evGW0@r²SCAN gives the Ca_Sr defect in cubic strontium titanate (1/8 substitution) (remark: doubtful: the cell's symmetry or starting geometry may have kept it from a lower structure) a calculated widest gap near the Fermi level of 3.149 eV and a calculated gap between filled and empty levels of 3.149 eV. In experiments on undoped SrTiO3 (cubic perovskite, Pm-3m), the band gap is 3.2 eV. DFT-HSE06 gives C substituting for N (next to 3 Al and 1 In) in InAl4N5 (I-4) (1 in 20) (remark: doubtful: the cell isn't fully relaxed) a calculated widest gap near the Fermi level of 2.019 eV, a calculated gap between filled and empty levels of 1.431 eV, a net spin moment of the cell of 1 μB and a largest spin moment on one atom of 0.420 μB. Experimentally, Al0.8In0.2N (alloy, P63mc) has a band gap of 4.24 eV (film, along c, 300 K, spectroscopic ellipsometry).